Simulation summary

## rhombohedral ordered Ge₀.₂Si₀.₈ in R3m, -0.75% biaxial strain in the (0001) plane
PBEsol results
volume: 20 Å3/atom

## monoclinic ZrS₂ in P2₁/c, -1.6% biaxial strain in the (010) plane
GFN1-xTB (tight binding) results
volume: 21 Å3/atom

## CoPd in P3m1, -0.75% uniaxial strain along [1-100]
PBEsol results
volume: 13 Å3/atom

## orthorhombic Ba₂ZnSb₂ in Ibam, +1% biaxial strain in the (001) plane
PET-MAD-S 1.6 (machine-learned potential) results
volume: 36 Å3/atom
experiment: unstrained Ba2ZnSb2 (Ibam): volume = 35.37 Å³/atom (200 K, diffraction)

## tetragonal PbTiO3 in P4mm, -1.2% biaxial strain in the (100) plane
PET-OMat-S (machine-learned potential) results
volume: 14 Å3/atom
experiment: unstrained PbTiO3 (P4mm): volume = 12.63 Å³/atom (diffraction)

## tetragonal VCr₂O₆ in P4₂/mnm
PBEsol results
volume: 9 Å3/atom

## hexagonal NiCo₂SiGe in P6̄m2, -1.5% biaxial strain in the (0001) plane
PBE results
volume: 12 Å3/atom

## tetragonal Ba₂AlNbO₆ in P4/mmm
MACE-MPA-0 (machine-learned potential) results
volume: 13 Å3/atom

## rhombohedral ordered CdS₀.₆Se₀.₄ in R3m, +1% biaxial strain in the (0001) plane
PET-OMAD-S+D3(BJ) (machine-learned potential) results
volume: 26 Å3/atom

## hexagonal AlBNSb in P6̄m2
rev-vdW-DF2 results
volume: 18 Å3/atom

## rhombohedral Zr₅C₃Si₂ in R3̄m
r2SCAN results
volume: 16 Å3/atom

## LiF in Fm-3m, -0.5% biaxial strain in the (001) plane
PET-OMAD-S (machine-learned potential) results
volume: 8 Å3/atom
experiment: unstrained LiF (Fm-3m): volume = 8.17 Å³/atom (diffraction)

## BaCaTi2O6 in Fm-3m
SevenNet-0 (machine-learned potential) results
volume: 12 Å3/atom

## rhombohedral RbSbF₆ in R3̄, -1.2% biaxial strain in the (10-10) plane
AM05 results
volume: 18 Å3/atom

## hexagonal LaHg₂ in P6/mmm, -3% biaxial strain in the (0001) plane
PBE results
volume: 26 Å3/atom
experiment: unstrained LaHg2 (P6/mmm): volume = 25.83 Å³/atom (diffraction)

## orthorhombic ordered Sn₀.₃Ge₀.₃Si₀.₄ in Imm2
LDA results
volume: 24 Å3/atom

## tetragonal Sr₃CuFe₂O₆ in P4/mmm
PET-OMat-S (machine-learned potential) results
volume: 14 Å3/atom

## chalcopyrite CuAlSe2 in I-42d
PET-MAD-S 1.6+D3(BJ) (machine-learned potential) results
volume: 21 Å3/atom
experiment: volume = 21.54 Å³/atom (diffraction)

## orthorhombic Ba₃TaTi₂O₉ in Cmmm, +0.5% uniaxial strain along [001]
PBEsol results
volume: 13 Å3/atom

## ThAs2 in P4/nmm
PBEsol results
volume: 23 Å3/atom
experiment: volume = 23.86 Å³/atom (diffraction)

## rhombohedral InGa₂Sb₃ in R3
PBEsol results
volume: 30 Å3/atom

## Sn6PAs3 in R-3m, at 0.5 GPa
r2SCAN results
volume: 30 Å3/atom

## monoclinic Mn₂Fe₂Co in Cm
PBEsol results
volume: 10 Å3/atom

## TaVSe5 in Pm, at 3 GPa
PBE+D3(BJ) results
volume: 23 Å3/atom